Simulation summary

| formula | space group | system | experiment | functional | remark | result |
|---|---|---|---|---|---|---|
| Sr$_{2}$ZrRuO$_{6}$ | P4/mmm, No. 123 | - | - | PBEsol | - | atomic volume 12.9 A^3/atom |
| pyrite-type platinum dibismuthide | - | Bi$_{\mathrm{i}}$[0] center, 24-atom supercell, Bi-rich conditions | - | PBEsol | - | formation enthalpy 2.88 eV |
| geikielite (MgTiO3) | R-3 | - | band gap 3.7 eV (geikielite) | GW (G0W0@PBE) | - | calculated E$_{g}$ 5.62 eV |
| Ti2GeSi3 | P2 | Nb substituting for Ti (next to 2 Ge and 8 Si), 25% Nb | - | PBE | - | DOS within ~0.4 eV of E$_{F}$ 0.289 states/eV per atom |
| ordered BaGe$_{0.5}$Si$_{0.5}$ | - | (010) slab, about 8 Å thick, orientation given in the ordered crystal's axes, with antimony in place of the outermost silicon | - | PBE+D3(BJ) | - | calculated E$_{g}$ 0.00 eV |
| ordered Zr$_{0.5}$Ti$_{0.5}$Si$_{2}$ | Amm2, No. 38 | - | - | PET-OMAD-S (machine-learned potential) | - | atomic volume 15.1 A^3/atom |
| Mn$_{5}$Pt$_{3}$Ni$_{4}$ | Pm, No. 6 | - | - | PET-OMat-S (machine-learned potential) | not the ground state | Debye temperature from elastic wave velocities 352.6 K |
| VTaO4 | I-4m2 | (100) surface, 5.8 Å film | - | PBEsol | - | mean nearest-neighbour distance 1.894 angstrom; geometric slab thickness excluding atomic radii 4.774 angstrom; shortest interatomic distance d$_{min}$ 1.825 angstrom |
| RbNaHI(110) surface | P4mm, No. 99 | 6.1 Å thick film | - | PBE+D3(BJ) | doubtful: it includes the strain energy of another functional's geometry | surface energy 0.16 J/m^2 |
| zinc metasilicate | R32, No. 155 | - | - | HSE06@PBE | - | calculated E$_{g}$ 4.92 eV |
| ZrTiO4 | I41/amd | - | ZrTiO4 (alloy, Pbcn): band gap 3.65 eV (diffuse reflectance at room temperature) | r2SCAN | - | calculated E$_{g}$ 3.81 eV |
| Ge3Si | P-4m2 | In substituting for Si, 1 in 8 | - | PBE | doubtful | substitutional energy 0.50 eV |